Calculations on Fe substituting for Mn (site 1 of 2) in Mn3Rh2Se8 [C2/m] (1 in 6) with DFT-r2SCAN (remark: not the ground state) yield a substitution energy E_sub of 1.41 eV.
Calculations on a two-dimensional structure of MoS4Te4W3 with HISS yield an ionization potential (IP) of 5.55 eV.
Calculations on a neutral Si-on-Mo antisite defect (site 1 of 2) in orthorhombic Mo3Nb2Si10 [Fmmm] (pure-element reservoirs, 45-atom supercell) with PET-MAD-S 1.6 (machine-learned potential) yield a formation energy of 4.33 eV.
With HSEsol, we obtain for the monoclinic Ca2InZn3 (010) surface [Cm] (t_film = 9.1 Å) a density of states within about 0.2 eV of the Fermi energy of 0.488 states/eV per atom.
Calculations on monoclinic HfNi2Ti [P21/m] with r2SCAN+rVV10 yield a ΔH_f of -0.45 eV atom⁻¹.
With DFT-PBEsol, we obtain for Mg3BePo4 [P-43m] (remark: doubtful) a static ε_r of 10.3.
Calculations on the trigonal AsCuMg (11-20) surface [P3m1] (t_film = 4.1 Å) with DFT-r2SCAN yield an electron affinity (EA) of 3.85 eV.
With DFT-r2SCAN, we obtain for the tetragonal In4Rh (001) surface [P4/mmm] (t_film = 12.0 Å) an average nearest-neighbor distance of 2.726 Å, a film thickness t from the outermost nuclear positions of 9.010 Å and a minimum interatomic distance of 2.704 Å.
With PET-OMat-S (machine-learned potential), we obtain for the tetragonal O4VYb (110) surface [I41/amd] (t_film = 9.9 Å) an E_surf of 0.76 J m⁻².
Calculations on a neutral Be vacancy (12-fold site) in rhombohedral Be17Hf2 [R-3m] (38-atom supercell) with DFT-r2SCAN yield a density of states within about 0.4 eV of the Fermi energy of 0.176 states/eV per atom.
With DFT-r2SCAN, we obtain for the trigonal BGaNP (11-20) surface [P3m1] (t_film = 6.4 Å) an electron affinity (EA) of 3.66 eV.
Calculations on Sb substituting for S (site 1 of 2) in rhombohedral AlGaS3 [R32] (1-in-24 replacement) with DFT (LDA) (remark: doubtful: it includes the strain energy of another functional's geometry) yield a substitution energy E_sub of 3.38 eV.
With DFT-r2SCAN, we obtain for W substituting for Mo in tetragonal Ir2MgMo [P4/mmm] (1-in-8 replacement) a cell length a of 2.864 Å, a lattice constant c of 7.266 Å, an average distance from the dopant site to its 12 nearest neighbors of 2.751 Å and a change in average atomic volume of 0.099 %.
With DFT-r2SCAN, we obtain for Cd substituting for In (next to 3 Ag and 9 In) in Ag3In4Sn [P3m1] (1 in 16) (remark: doubtful) a density of states within about 0.4 eV of the Fermi energy of 0.351 states/eV per atom.
Calculations on the monoclinic Al3As2P (100) surface [C2] (t_film = 5.9 Å) with DFT-HSE06 yield an average nearest-neighbor distance of 2.373 Å, a film thickness t from the outermost nuclear positions of 4.521 Å and a minimum interatomic distance of 2.325 Å.
Calculations on Ag substituting for Mo in Cr3Si-type AlMo3 (1-in-24 replacement) with DFT-r2SCAN yield a density of states within about 0.4 eV of the Fermi energy of 0.516 states/eV per atom.
Calculations on tetragonal Br2Cl4K2S [I4/m] with MS1 yield a hole conductivity effective mass (directional harmonic mean) of 1.542 mₑ.
Calculations on Mg substituting for Pd in L12 Pd3V (1-in-24 replacement) with HISS (remark: doubtful) yield a total magnetization of the cell of 22.27 μ_B.
With HSE03, we obtain for monoclinic Cu2HfPd5 [C2/m] a density of states within about 0.4 eV of the Fermi energy of 0.222 states/eV per atom.
Calculations on Pb substituting for Sn in rhombohedral Au2SnU [R-3m] (1-in-8 replacement) with DFT-PBEsol yield a density of states within about 0.4 eV of the Fermi energy of 1.740 states/eV per atom, a total magnetization of the cell of 0.000 μ_B and a maximum site-projected spin moment of 2.055 μ_B.
Calculations on tetragonal PtRu [P4/mmm] with DFT-PBEsol yield an average volume per atom of 14.1 Å³ per atom.
With PET-OMat-S (machine-learned potential), we obtain for orthorhombic Ru6Ti5W [Immm] a Hill shear modulus of 98.93 GPa, an isotropic Young's modulus in the Voigt–Reuss–Hill (VRH) scheme of 257.8 GPa, a VRH Poisson's ratio of 0.303, a longitudinal sound velocity v_l (polycrystalline) of 6.006 km/s, a shear sound speed (polycrystalline) of 3.194 km/s and a θ_D^el of 433.8 K.
With PBEsol+DMFT, we obtain for Mn substituting for Mo in MoFe4Pt [F-43m] (1 in 4) a largest paramagnetic-state d-shell local moment at long times of 3.628 μ_B and a largest instantaneous d-shell magnetic moment of 3.784 μ_B.
With DFT-HSE06, we obtain for the rhombohedral Ga5P2Sb3 (11-20) surface [R3m] (t_film = 6.2 Å) (remark: doubtful: it includes the strain energy of another functional's geometry) an E_surf of 0.56 J m⁻².
Calculations on a neutral Cd-on-Mg antisite defect in orthorhombic Cd2MgO4Sn [Amm2] (pure-element reservoirs, 32-atom supercell) with HSE06+D3(BJ) (remark: doubtful: it includes the strain energy of another functional's geometry) yield a formation energy of 3.40 eV.
With DFT-r2SCAN, we obtain for the orthorhombic AsIn2Pd3 (100) surface [Cmc21] (t_film = 17.4 Å) (remark: doubtful: it includes the strain energy of another functional's geometry) an E_surf of 0.99 J m⁻².
With DFT-HSE06, we obtain for Sb substituting for Mn in cubic MnO2 [Fd-3m] (1-in-8 replacement) (remark: not the ground state) a calculated largest energy gap near the Fermi level of 2.670 eV, a calculated gap between the highest occupied and lowest unoccupied levels of 0.000 eV, a total magnetization of the cell of 20 μ_B and a maximum site-projected spin moment of 2.932 μ_B. Experimentally, undoped MnO2 (P42/mnm) has a band gap of 0.26 eV (powder).
Calculations on Ba substituting for K in cubic AsFrK2 [Fm-3m] (1-in-16 replacement) with DFT-PBEsol (remark: doubtful: the k-mesh, or the interpolation on it, may be too coarse) yield a substitution energy E_sub of -0.21 eV.
With DFT-HSE06, we obtain for neutral interstitial C in rhombohedral BaBi3Pd2 [R-3m] (24-atom supercell) a density of states within about 0.4 eV of the Fermi energy of 0.365 states/eV per atom.
Calculations on the tetragonal Au3MgZr2 (101) surface [P4/mmm] (t_film = 11.9 Å) with DFT-PBEsol yield an E_surf of 1.69 J m⁻².
Calculations on monoclinic Ge2Si2Y3 [C2/m] with PET-OMat-S (machine-learned potential) yield a bulk modulus K of 79 GPa.
With MS1, we obtain for rock-salt YP [Fm-3m] a density of states within about 0.4 eV of the Fermi energy of 0.067 states/eV per atom.